DFT results

* trigonal K2Fe2O7B2 (P321): r2SCAN+U net magnetic moment 0.00 μB/atom
* hexagonal Rh6MgGeAs3 (P-6m2): r2SCAN meta-GGA phonon-limited resistivity at 300 K along the best direction in r2SCAN, with any correction for spin-orbit coupling 63.90 μΩ cm
* orthorhombic Ta8SrO14 (Pbam): phonons at Γ and the response to a field (r2SCAN) static permittivity, as AMSET was given it 29.2, polar phonon's effective energy 47 meV
* monoclinic MoNdBO6 (P21/c): HSE06 hybrid DFT (remark: 4f levels left out) computed band gap 4.99 eV
* TbPtIn (P-62m): r2SCAN meta-GGA (remark: 4f moments left out) net magnetic moment 0.00 μB/atom
* B6As (R-3m): a fit to the RPA's screening (on r2SCAN's bands) inverse range of the screening 1.43 Å⁻¹
* monoclinic CoCuBr4 (P2/m): HSE06 hybrid DFT computed least direct gap 1.69 eV
* hexagonal Bi2Ge3O9 (P63/m): AMSET without the carriers' screening of phonons (r2SCAN's bands fitted to HSE06's, with spin-orbit coupling) share of polar phonons in the pure crystal's scattering of holes at 600 K 98 %, ratio of the best axis's peak power factor with holes at 600 K by AMSET to the worst axis's at that doping 1.5, peak power factor with holes at 600 K by AMSET along the best axis 1.9 μW/(cm K²), conductivity with 10¹⁹ holes per cm³ at 600 K by AMSET 2 S/cm, mobility with 10¹⁹ holes per cm³ at 600 K by AMSET 2 cm²/(V s)
* monoclinic InSbSe (C2/m): r2SCAN+rVV10 shear modulus 14 GPa, Young's modulus 36 GPa
* NaSm3Ti2Sb2O14 (P2/c): r2SCAN meta-GGA free path beyond which half of the heat is carried at 300 K by the Boltzmann equation in r2SCAN 12.2 nm, share of the heat-carrying phonons' scattering that is by four-phonon collisions at 300 K by the Boltzmann equation in r2SCAN 15.4 %
* Ti3Rh2In3 (P-62m): r2SCAN meta-GGA density 8.19 g/cm³, energy above competing phases -5 meV/atom, cohesive energy 4.57 eV/atom, states at Fermi level 0.40 per eV per atom
* hexagonal Ba3BO3P (P63/mmc): AMSET without the carriers' screening of phonons (r2SCAN's bands fitted to HSE06's, with spin-orbit coupling) mobility of holes at 900 K by AMSET 2 cm²/(V s), peak power factor with holes at 900 K by AMSET 4.6 μW/(cm K²), Seebeck coefficient with 10¹⁹ holes per cm³ at 900 K by AMSET 507 μV/K, peak figure of merit with holes at 900 K for an assumed lattice 0.38, mobility of holes at 900 K by AMSET along the second-best axis 0.0 cm²/(V s), rate at which polar phonons scatter holes in the pure crystal at 900 K 884.4 per ps
* tetragonal SnBeAg2S4 (I-4), carriers: electrons: a thermal average over PBEsol's bands (fitted to HSE06's) electrons' conductivity mass 0.25 mₑ
* orthorhombic strontium zirconium oxide (Pnma): r2SCAN meta-GGA density 5.42 g/cm³, energy above competing phases -38 meV/atom, cohesive energy 6.78 eV/atom; vs observed: density = 5.458 g/cm³ (perovskite, from unit-cell volume)
* monoclinic GaCuLaSrO5 (Cc): r2SCAN+rVV10 net magnetic moment 0.00 μB/atom
* orthorhombic NiMoB2 (Pnma), spin-orbit: if heavy: isotropic Eliashberg theory in r2SCAN superconducting temperature by isotropic Eliashberg theory in r2SCAN, with any correction for spin-orbit coupling 0.0 K
* orthorhombic ZrGeSi (Cmcm): r2SCAN, quasi-harmonic to first order mean linear thermal expansion at 300 K by r2SCAN 9.5 10⁻⁶/K, mean linear thermal expansion from 300 to 1000 K by r2SCAN 10.14 10⁻⁶/K, mean Grüneisen parameter at 300 K by r2SCAN 1.58, thermal pressure coefficient at 300 K by r2SCAN 3.40 MPa/K
* hexagonal manganese monoantimonide, (11-23) surface plane: r2SCAN meta-GGA surface energy 0.79 J/m2
* monoclinic NbHf5C6 (C2/m): r2SCAN, for the best-conducting or the mean polarisation (remark: above a zero of ε1 at 1.13 eV that is too damped to count) energy of the lowest plasmon for the best-conducting or the mean polarisation 16.85 eV
* monoclinic InCd2NaS4 (Cm): a photodiode's simulation (drift-diffusion, with HSE06's gap and AMSET on r2SCAN's bands) saturation current density 757.0 A/cm², quantum efficiency at 213 nm 100 %
* CrB-type manganese monoboride: r2SCAN meta-GGA largest atomic moment 2.16 μB, magnetisation 1.46 T, size of the spin polarisation at Fermi level 8 %, lead of parallel spins over the best other order 5 meV per magnetic atom; vs observed: saturation moment per atom = 0.77 μB (10 K, vibrating-sample magnetometry)
* monoclinic ordered Ga0.25Al0.75N (Pm): r2SCAN meta-GGA net magnetic moment 0.00 μB/atom
* rhombohedral InGeSe3 (R-3), temperature: 600, bands: hse06, carriers: electrons, doping: 19: AMSET without the carriers' screening of phonons (r2SCAN's bands fitted to HSE06's, with spin-orbit coupling) mobility of electrons at 600 K by AMSET 136 cm²/(V s), mobility of electrons at 600 K by AMSET along the second-best axis 162 cm²/(V s), share of polar phonons in the pure crystal's scattering of electrons at 600 K 96 %, rate at which polar phonons scatter electrons in the pure crystal at 600 K 77.7 per ps, mobility with 10¹⁹ electrons per cm³ at 600 K by AMSET 110 cm²/(V s), conductivity with 10¹⁹ electrons per cm³ at 600 K by AMSET 176 S/cm
* rhombohedral Li3H2 (R-3m): r2SCAN+rVV10 contrast of the reflectance between polarisations at 633 nm 49 points